DFT (PBEsol) gives ZrN (P6_3/mmc) (under biaxial strain of +1.6% in the (0001) plane, other dimensions fixed) (remark: without LO-TO splitting) a highest zone-center phonon frequency of 624 cm⁻¹.
MACE-MPA-0 (machine-learned potential) gives La2GaInO6 (R-3) an elastic constant C11 of 230.2 GPa, an elastic constant C12 of 141.1 GPa, an elastic constant C13 of 85.68 GPa, an elastic constant C33 of 234.7 GPa and an elastic constant C44 of 21.73 GPa.
PBE+D3(BJ) predicts that Sc2SeTe2 (R-3m) has a density of 5.437 g/cm³, a mean distance to the nearest neighbour of 2.816 Å, a lattice constant a of 3.930 Å, a lattice constant c of 29.05 Å and a mean distance from the Sc site to its 6 nearest neighbours of 2.816 Å.
DFT (PBEsol) gives Sc3InN4 (R-3m) (-4.5% strain along the [0001] axis, no transverse cell relaxation) a computed band gap of 0.56 eV.
GW (G₀W₀@PBE) gives A-type La2O3 (+6.75% shear, axes [1-100] and [11-20]) a computed smallest direct gap of 5.525 eV. In experiments on La2O3 (C-form, Ia-3), the optical gap is 5.6 eV (film, onset of strong absorption, UV absorption edge).
DFT (PBEsol) gives a nanosheet of Nb2CS2 a computed band gap of 0.00 eV.
DFT (r2SCAN) predicts that B2 CaCd (Pm-3m) has a density of states within about 0.2 eV of the Fermi level of 0.595 states/eV per atom and a mean Fermi velocity of 7.954 10⁵ m/s.
DFT-LDA gives GaSBr (Pmmn) a formation energy of -0.89 eV per atom.
SevenNet-l3i5 (machine-learned potential) gives Li3Al2Bi2 (C2/m) (-1% equibiaxial strain in (010)) an energy relative to the unstrained cell of 0.982 meV/atom and a mean in-plane stress, positive in tension of -0.636 GPa.
DFT (r2SCAN) predicts that ReMoO6 (P4212) has a formation energy of -1.89 eV per atom.
rev-vdW-DF2 gives TiPtSe4 (P-3m1) a density of 7.187 g/cm³, a mean distance to the nearest neighbour of 2.549 Å, a lattice constant a of 3.659 Å, a lattice constant c of 11.14 Å and a mean distance from the Ti site to its 6 nearest neighbours of 2.587 Å.
DFT (PBE) gives La2NiO4 (Cmce) (remark: not the ground state) a density of states within about 0.4 eV of the Fermi level of 0.256 states/eV per atom, a spin polarisation near the Fermi level of -47.26 % and a largest spin moment on one atom of 1.022 μB. Experiment gives La2NiO4 (Cmce) an ordered moment of 1.7 μB (for Ni, roughly, by neutron diffraction).
SevenNet-0 (machine-learned potential) predicts that CuAu-type NaBi has a bulk modulus of 23 GPa.
PBE+D3(BJ) predicts that In4AlGaSe3S3 (Cm) (under 1.5 GPa pressure) has a hole mass (harmonic mean over directions) of 0.328 m_e.
DFT-LDA gives CdZnS2 (Cm) (-0.5% [001] uniaxial strain) a volume of 21.3 Å³ per atom.
PET-MAD-S 1.6 (machine-learned potential) gives InGaAl3As5 (R3m) (+0.75% equibiaxial strain in (0001)) a volume of 24.2 Å³ per atom.
RPBE+D3(BJ) gives Cd3HgS4 (Pm) a computed smallest direct gap of 0.738 eV.
PET-OMAD-S (machine-learned potential) gives delta-WN (P-6m2) (-1.5% biaxial strain in the (0001) plane) a lowest optical phonon at the zone centre (negative if imaginary) of 458.0 cm⁻¹.
r2SCAN+D3(BJ) predicts that TaMo2ReS8 (Pmm2) (under biaxial strain of -1.5% in the (010) plane, other dimensions fixed) has a computed band gap of 0.00 eV.
DFT (PBEsol) predicts that a nanosheet of Sb2S3 has a hole mass (harmonic mean over directions) of 2.034 m_e.
DFT (r2SCAN) gives fluorite-type LuH2 (+1.5% equibiaxial strain in (110)) a density of states within about 0.2 eV of the Fermi level of 0.184 states/eV per atom, a mean Fermi velocity of 7.619 10⁵ m/s, an energy relative to the unstrained cell of 3.145 meV/atom and a mean in-plane stress, positive in tension of 3.155 GPa.
PBE+D3(BJ) gives CdHgSeTe (Pmm2) a lowest optical phonon at the zone centre (negative if imaginary) of 16.81 cm⁻¹.
GFN1-xTB (tight binding) gives InGaN2 (Cm) (+0.8% [100] uniaxial strain) a volume of 15.0 Å³ per atom.
rVV10 gives Sn2SSeTe2 (Cm) a density of 5.322 g/cm³, a mean distance to the nearest neighbour of 2.698 Å, a lattice constant a of 25.61 Å, a lattice constant b of 4.408 Å, a lattice constant c of 6.910 Å and a β of the conventional cell of 105.1 °.